{"compound": "Ba2Ag2F7", "space_group": "C2/m", "method": "r²SCAN", "saturation magnetic polarisation Js [T]": 0.062}
{"compound": "NiCr3(PO4)6", "space_group": "P1", "method": "r²SCAN+U", "saturation magnetic polarisation Js [T]": 0.11, "spin polarization at the Fermi level [%]": 100}
{"compound": "TiNb6Rh", "space_group": "Cmmm", "method": "r²SCAN", "saturation magnetic polarisation Js [T]": 0.066, "spin polarization at the Fermi level [%]": -5}
{"compound": "LiScPuCl6", "space_group": "P-31c", "method": "r²SCAN+rVV10", "saturation magnetic polarisation Js [T]": 0.32, "spin polarization at the Fermi level [%]": 100}
{"compound": "Cr2Te3", "space_group": "P-31c", "method": "r²SCAN", "saturation magnetic polarisation Js [T]": 0.55, "spin polarization at the Fermi level [%]": 77, "measured": "net moment = 0.8 μB/atom (from magnetisation measurements)"}
{"compound": "Pd12Pt3Cu", "space_group": "P4/mmm", "method": "r²SCAN", "saturation magnetic polarisation Js [T]": 0.27, "spin polarization at the Fermi level [%]": -41}
{"compound": "Ni3Cu", "space_group": "Pm-3m", "method": "r²SCAN", "saturation magnetic polarisation Js [T]": 0.47, "spin polarization at the Fermi level [%]": -62}
{"compound": "Na2RaFeV2O8", "space_group": "C2/m", "method": "r²SCAN+U", "saturation magnetic polarisation Js [T]": 0.24}